First-principles data

According to r2SCAN, Hf-site Nb (13-fold site) in Hf6RhSn2 (P-62m) (1 of 18 replaced) has an energy of substitution of 0.46 eV. At the HSE06+D3 level, a 2D form of SiSSe (P21/c) (3 layers thick) (remark: doubtful: the cell may not be fully relaxed) shows a theoretical minimum direct band gap of 4.016 eV. At the PET-OMAD-S (machine-learned potential) level, Nb-site Ta (6-fold site) in NbSeO5 (P1) (1 of 4 replaced) shows an energy of substitution of -0.65 eV. At the PBEsol level, FeAl (Imma) shows an atomic volume of 12.2 Å3/atom. Experimentally, FeAl (Pm-3m) has a volume of 12.32 Å³/atom (diffraction). According to HSE06, CdInAsS(11-20) (R3m) (film thickness 8.5 Å) has a theoretical band gap of 2.02 eV. At the PET-OMat-S (machine-learned potential) level, NiGaF6 (R-3) shows a B0 of 44 GPa. According to r2SCAN, a neutral La-site vacancy in LaNi4Si (Cmmm) (36 atoms/cell) has a density of states within about 0.4 eV of the Fermi energy of 0.626 states/eV per atom. At the PBEsol level, neutral antisite Ga on the Hf sublattice (4-fold site) in Hf6ZnGa2 (P-62m) (pure-element reservoirs, 27-atom supercell) shows a defect formation energy of -0.42 eV. At the r²SCAN+rVV10 level, Tl-site In in Li5Tl2 (R-3m) (1 of 8 replaced) (remark: doubtful: it includes the strain energy of another functional's geometry) shows an energy of substitution of -0.17 eV. According to PBEsol, S substituting for Se (next to 1 Cd, 2 Hg and 1 Zn) in Cd2HgZn3Se6 (Cm) (1 in 18) has an energy of substitution of -0.13 eV. According to r²SCAN+D4, a neutral Ag-site vacancy (next to 9 Ag and 3 Al) in Ag3Al (C2/c) (32 atoms/cell) has a density of states within about 0.4 eV of the Fermi energy of 0.282 states/eV per atom. At the HISS+SOC level, the (001) surface of AgPbAsS3 (P21/c) (7.3 Å film) shows an electron affinity of 3.72 eV.